Within r2SCAN+U, SrGd2Fe2O7 [I4/mmm] is found to have a calculated direct band gap of 2.44 eV.
monoclinic Ag₃O₄ (silver(II,III) oxide) [No. 14] was studied in r²SCAN, where its formation energy equals -0.09 eV/atom.
rhombohedral Eu₃SeF₄ [No. 166] was studied in GGA-PBE, where its net spin moment equals 2.62 μ_B/atom.
Measurements on MoSi2 (I4/mmm) find a volume of 13.42 Å³/atom (diffraction). beta-molybdenum disilicide was studied in r²SCAN, where its cell volume per atom equals 13.3 Å^3/atom.